First-principles data

NiFe<sub>2</sub>MoO<sub>6</sub> (#146) by DFT-r2SCAN → net spin moment 0.60 μB per atom
Cs<sub>2</sub>VPbBr<sub>6</sub> (#225) by DFT-HSE06 → net spin moment 0.30 μB per atom
BaNi<sub>2</sub>B<sub>2</sub>O<sub>7</sub> (#63) by DFT-r2SCAN → net spin moment 0.00 μB per atom
VWO<sub>5</sub> (#38) by LAK → net spin moment 0.13 μB per atom
L12 VPt<sub>3</sub> by DFT-PBE → net spin moment 0.31 μB per atom [experiment: saturation moment per atom 0.0253 μB (Cu3Au type, atomically ordered)]
CoAg (#187) by revTPSS → net spin moment 0.89 μB per atom
Y<sub>5</sub>Co<sub>2</sub>Sb (#140) by DFT-PBE → net spin moment 0.00 μB per atom
rhombohedral V<sub>2</sub>O<sub>3</sub>, ε_[1-100] = -1%, uniaxial by DFT-PBE → net spin moment 0.00 μB per atom
Mn<sub>2</sub>Ni<sub>2</sub>N (#65) by optB88-vdW → net spin moment 1.23 μB per atom
Fe<sub>2</sub>Co<sub>3</sub>Pt<sub>3</sub> (#99), ε_[100] = +1%, uniaxial by DFT-PBEsol → net spin moment 1.45 μB per atom
MgMn<sub>2</sub>S<sub>4</sub> (#227) by DFT-PBE → net spin moment 0.57 μB per atom
Fe<sub>6</sub>PtCo (#123), under biaxial strain of +3% in the (110) plane by MS2 → net spin moment 2.35 μB per atom
rhombohedral Ca2LaO6Ru (R-3, rhombohedral), keeping the Sr2LaRuO6 lattice by DFT-PBEsol → net spin moment 0.30 μB per atom
CoFe (Cmmm), at 4 GPa by DFT-PBE → net spin moment 2.18 μB per atom [experiment: CoFe (CsCl type (B2), Pm-3m) at ambient pressure: saturation moment per atom 2.35 μB (atomically ordered)]
TiCr<sub>3</sub>O<sub>6</sub> (#146), shear strain of +4.5% between the [1-100] and [0001] directions by LDA+U → net spin moment 0.33 μB per atom
V<sub>2</sub>S<sub>3</sub>Se (#156) by PBE+D3(BJ) → net spin moment 0.04 μB per atom
SbFeO2F2 (C2/c), at 8 GPa by WC → net spin moment 0.00 μB per atom
Rb<sub>3</sub>Ni<sub>2</sub>F<sub>7</sub> (#139) by DFT-r2SCAN → net spin moment 0.00 μB per atom
Ba<sub>3</sub>FeVO<sub>7</sub> (#107) by DFT-r2SCAN → net spin moment 0.00 μB per atom
CoBr<sub>2</sub>, 2D sheet by DFT-PBEsol (remark: not the ground state) → net spin moment 0.94 μB per atom
GeCrTe3, sheet, +2.4% biaxial strain in its plane by DFT-HSE06 → net spin moment 0.60 μB per atom
VSnSe<sub>2</sub>S<sub>2</sub> (#156), -4.5% uniaxial deformation along [1-100], cell otherwise fixed by DFT (LDA) → net spin moment 0.17 μB per atom
Fe<sub>3</sub>PtNi<sub>4</sub> (#166), under biaxial strain of +2.25% in the (0001) plane by DFT-PBE → net spin moment 1.37 μB per atom
CuNi2O3 (I4/mmm) by DFT-PBEsol → net spin moment 0.53 μB per atom
Mn2AuIn (P4/mmm), -2% biaxial strain in the (110) plane by DFT-PBE → net spin moment 0.00 μB per atom
Cs<sub>2</sub>Rb<sub>2</sub>Co<sub>2</sub>O<sub>5</sub> (#15) by DFT-r2SCAN → net spin moment 0.00 μB per atom
Al<sub>2</sub>CoCu (#123), constrained to the Ti<sub>2</sub>CoCu lattice by DFT-PBE → net spin moment 0.13 μB per atom
PdNi (#164), under biaxial strain of -2% in the (0001) plane by DFT-PBE → net spin moment 0.47 μB per atom
Fe<sub>2</sub>OF<sub>3</sub> (#63) by DFT-PBE (remark: not the ground state; doubtful) → net spin moment 1.50 μB per atom
NaFeO<sub>2</sub> (#12), under biaxial strain of +2.4% in the (100) plane by DFT-PBE → net spin moment 0.00 μB per atom [experiment: unstrained NaFeO2 (R-3m): saturation moment per atom 1.25 μB (in a saturating field, pulsed-field magnetization to 25 T)]
HfCoP (Pnma) by DFT-PBE → net spin moment 0.00 μB per atom
Y<sub>3</sub>Fe<sub>4</sub>Al<sub>7</sub> (#71) by DFT-PBE → net spin moment 0.00 μB per atom